Simulation summary

Calculations on AlAsSiS (P3m1) with rev-vdW-DF2 yield an incompressibility of 34 GPa. Calculations on PtK2F4Cl2 (I4/mmm) with optB88-vdW yield a calculated E_gap of 1.68 eV. With PET-OMAD-S (machine-learned potential), we obtain for the K-Au compound KAu (Fm-3m) a volume per atom of 35.7 Å3/atom. With PBEsol, we obtain for NaAlPH (P63mc) (at 7.5 GPa) (remark: without LO-TO splitting) a highest-frequency Γ mode without LO–TO splitting of 1715 1/cm. With MGGAC, we obtain for In5As4Sb (R3m) a conduction-band effective mass of 0.05 m_0. Calculations on Ba2H2O2ClBr (P3m1) with r2SCAN+rVV10 yield a calculated smallest direct gap of 5.013 eV. With EAM (force field), we obtain for CoPdNi4 (Cmmm) (+2.25% biaxial strain in the (001) plane, other dimensions held) an E_strain of 11.90 meV per atom and a half-trace of the in-plane stress tensor (compression negative) of 6.764 GPa. With r²SCAN, we obtain for Pt (Fm-3m) a volume per atom of 15.3 Å3/atom. Experiment gives it a volume of 15.08 Å³/atom (diffraction). Calculations on the Mn-Co-Sn compound MnCo2Sn3 (Cmmm) with PBEsol yield a net magnetization of 0.53 Bohr magnetons per atom. Calculations on In3Ga2P3Bi2 (R3m) with PBEsol yield a ΔHf of -0.05 eV/atom. Calculations on Fe2Ga2S5 (P-3m1) (+2.4% uniaxial strain along [11-20]) with r²SCAN (remark: not the ground state; doubtful: the run may have ended in a false, metastable or unconverged electronic or spin state) yield a density of electronic states g(E) within roughly 0.2 eV on either side of the Fermi level of 0.566 states/eV per atom and a spin polarisation near the Fermi level of -99.76 %. With PBEsol, we obtain for the Ru-Ga compound Ru2Ga3 (I4/mmm) (-0.75% [100] uniaxial strain) a lowest optical phonon frequency at Γ (imaginary shown as negative) of 111.0 1/cm. Calculations on Zr3Sc3Ru2Pd4 (I4/mmm) (-1.6% biaxial strain in the (110) plane) with r²SCAN yield a strain perpendicular to the (110) plane of 1.368 %. Calculations on the zirconium titanium arsenide ZrTiAs (I4/mmm) with PBEsol yield a calculated E_gap of 0.00 eV. Calculations on the beryllium zinc telluride BeZnTe2 (Pmc2_1) with PBEsol yield a ΔHf of -0.36 eV/atom. With HSE12, we obtain for the yttrium hafnium boride YHfB4 (P6/mmm) a volume per atom of 10.8 Å3/atom. With PBEsol, we obtain for the scandium aluminum nitride Sc2AlN3 (C2/m) (+1.5% shear, axes [010] and [100]) an E_strain of 1.037 meV per atom and a τ_shear of 2.158 GPa. With Stillinger-Weber (force field), we obtain for Zn2CdSe2S (Cc) a shear sound speed (polycrystalline) of 2.570 km s⁻¹ and a ΘD (elastic) of 298.3 K. Calculations on the hafnium tin selenide Hf2SnSe6 (R-3) with LDA yield a ΔHf of -0.94 eV/atom. With HSE12s, we obtain for delafossite GaCuO2 a volume per atom of 10.8 Å3/atom. When it is measured, the volume is 11.32 Å³/atom (diffraction). Calculations on the Ti-Au-Al compound TiAuAl (P-6m2) with PBEsol+DMFT yield a largest lasting magnetic moment of any d shell in the paramagnetic regime of 0.367 μ_B, a largest instantaneous d-shell magnetic moment of 1.694 μ_B and a quasiparticle mass enhancement of 1.323. With PBEsol, we obtain for cubic TaRbO3 a lowest optical phonon frequency at Γ (imaginary shown as negative) of -63.10 1/cm. With PBEsol, we obtain for RbNaTe (P4/nmm) an elastic stiffness constant C33 of 26.17 GPa, an elastic stiffness constant C44 of 8.18 GPa, a polycrystalline Poisson's ratio ν (Hill average) of 0.278, a longitudinal sound speed in the polycrystalline material of 2.858 km s⁻¹, a shear sound speed (polycrystalline) of 1.586 km s⁻¹ and a ΘD (elastic) of 158.8 K. With r²SCAN, we obtain for the copper germanide Cu3Ge (P4/mmm) (lattice parameters set to Pd3Ge values) a nearest-neighbor distance averaged over all atoms of 2.722 Å and an average distance from the Cu site to the atoms in its nearest-neighbour shell of 2.819 Å. With rVV10, we obtain for TeO2 (P4_2/mbc) a ΔHf of -1.07 eV/atom. In the lab, TeO2 (P41212) shows a formation enthalpy of -77.1 kcal/mol (298 K). With PET-OMat-S (machine-learned potential), we obtain for Rb4SSe (P4/mmm) a volume per atom of 42.3 Å3/atom. Calculations on CuHfO3 (R3c) with mBEEF yield a net magnetization of 0.20 Bohr magnetons per atom. Calculations on H-phase AlTi2N with HSE06 yield a lowest optical phonon frequency at Γ (imaginary shown as negative) of 110.4 1/cm. Calculations on the strontium tin vanadium oxide SrSnV2O8 (P-3m1) ((11-20) in-plane biaxial strain of -3%) with MACE-MPA-0 (machine-learned potential) yield an E_strain of 10.77 meV per atom and a half-trace of the in-plane stress tensor (compression negative) of -3.418 GPa. Calculations on the V-Pb compound V2Pb (I4/mmm) with PET-OMat-S (machine-learned potential) yield an incompressibility of 112 GPa. With WC, we obtain for the yttrium indium scandium telluride YInSc2Te2 (P4mm) ((001) in-plane biaxial strain of +0.8%) a calculated E_gap of 0.00 eV. With rVV10, we obtain for Ga4SiGe3Te4 (Cm) a ΔHf of -0.21 eV/atom.